* Ta3NbS7Se (space group #156): PBE+D3(BJ) cell parameter a 3.319 angstrom, lattice parameter c 23.53 angstrom, density 6.947 g/cm^3, avg. NN distance rNN 2.477 angstrom, shortest Se nearest-neighbour distance 2.589 angstrom, distance from Se to its farthest first-shell neighbor 2.589 angstrom
* TaNb5P6 (space group #44), (010) biaxial strain, ε = +2.4%: GGA-PBE cell parameter a 3.421 angstrom, lattice constant b 9.849 angstrom, lattice parameter c 11.70 angstrom, density 7.007 g/cm^3, avg. NN distance rNN 2.560 angstrom, shortest Ta nearest-neighbour distance 2.555 angstrom
* HfZrSe4 (space group #11), -2% [100] uniaxial strain: r²SCAN cell parameter a 7.200 angstrom, lattice constant b 3.977 angstrom, lattice parameter c 10.05 angstrom, density 6.995 g/cm^3, avg. NN distance rNN 2.681 angstrom, shortest Se nearest-neighbour distance 2.641 angstrom
* InAl3O6 (space group #146): GGA-PBE cell parameter a 5.005 angstrom, lattice parameter c 13.46 angstrom, density 4.978 g/cm^3, avg. NN distance rNN 1.911 angstrom
* SrTi2ZrO6 (space group #123), external pressure of 12 GPa: GGA-PBE cell parameter a 3.827 angstrom, lattice parameter c 7.594 angstrom, density 5.531 g/cm^3, avg. NN distance rNN 2.047 angstrom, shortest Sr nearest-neighbour distance 2.706 angstrom, distance from Sr to its farthest first-shell neighbor 2.832 angstrom
* R-phase BiFeO3, +1.6% [0001] uniaxial strain: GGA-PBE (remark: not the ground state) cell parameter a 5.565 angstrom, lattice parameter c 14.07 angstrom, density 8.260 g/cm^3, avg. NN distance rNN 2.056 angstrom, shortest O nearest-neighbour distance 1.984 angstrom, distance from O to its farthest first-shell neighbor 2.078 angstrom; vs experiment: unstrained BiFeO3 (R3c): a = 5.578, c = 13.865 Å (powder XRD), density 8.38 g/cm³ (bulk)
* CrS2O6 (space group #14): PBE+U cell parameter a 5.110 angstrom, lattice constant b 6.904 angstrom, lattice parameter c 9.051 angstrom, lattice parameter β (conventional cell) 124.3 °
* GdRu4Ga8 (space group #139): GGA-PBEsol cell parameter a 8.544 angstrom, lattice parameter c 5.530 angstrom, density 9.209 g/cm^3, avg. NN distance rNN 2.616 angstrom, shortest Ru nearest-neighbour distance 2.553 angstrom, distance from Ru to its farthest first-shell neighbor 2.765 angstrom
* HfTiSe2Te2, 2D sheet: GGA-PBE cell parameter a 3.722 angstrom, lattice constant b 6.551 angstrom, avg. NN distance rNN 2.678 angstrom, z_max − z_min of the atomic positions 3.632 angstrom, shortest Ti nearest-neighbour distance 2.599 angstrom, distance from Ti to its farthest first-shell neighbor 2.799 angstrom
* Mn2Fe3Ni5 (space group P2/m), +3% biaxial strain in the (001) plane: GGA-PBE cell parameter a 6.428 angstrom, lattice constant b 2.676 angstrom, lattice parameter c 7.202 angstrom, density 7.833 g/cm^3, avg. NN distance rNN 2.498 angstrom, shortest Ni nearest-neighbour distance 2.477 angstrom
* NaLiTe2 (space group #194): GGA-PBEsol cell parameter a 4.775 angstrom, lattice parameter c 11.11 angstrom, density 4.318 g/cm^3, avg. NN distance rNN 2.989 angstrom, shortest Li nearest-neighbour distance 3.061 angstrom, distance from Li to its farthest first-shell neighbor 3.061 angstrom
* Sc2InAlO6 (space group #146), (0001) biaxial strain, ε = -1%: r²SCAN cell parameter a 5.206 angstrom, lattice parameter c 13.98 angstrom, density 4.973 g/cm^3, avg. NN distance rNN 1.972 angstrom, shortest Sc nearest-neighbour distance 2.034 angstrom, distance from Sc to its farthest first-shell neighbor 2.201 angstrom